Calculated properties

Pd₃Pt₃Ge₈ in Pm, no. 6, Pm site ordering, fraction of unlike pairs = 75% | PBEsol | calculated band gap Eg: 0.00 eV
Mg₄Zr₃TiO₁₂ in P4/mmm, no. 123, 2 GPa | AM05 | hole effective mass (harmonic mean over directions): 1.669 m_e
C10H12N2O4 in P-1 | HSE06+D3 | calculated band gap Eg: 5.33 eV
Sr2Cr3As2O2 in I4/mmm, no spin | PBEsol (remark: doubtful) | c-axis lattice parameter: 19.48 Å [experiment: Sr2Cr3As2O2 (I4/mmm): a = 4.008, c = 18.821 Å (298 K, synchrotron powder X-ray diffraction)]
RuGe in P6₃/mmc, no. 194, wurtzite-type initial configuration | PBEsol | cell volume per atom: 18.2 Å^3/atom
Cd₃STe₂ in P3m1, no. 156 | PET-OMAD-S (machine-learned potential) | formation energy per atom: -0.42 eV atom⁻¹
Mn₃Pt₅ in P2/m, no. 10, (001) biaxial strain, ε = -1% | r²SCAN | calculated band gap Eg: 0.00 eV
LuVF₆ in Fm3̄m, no. 225 | PBEsol | calculated band gap Eg: 0.00 eV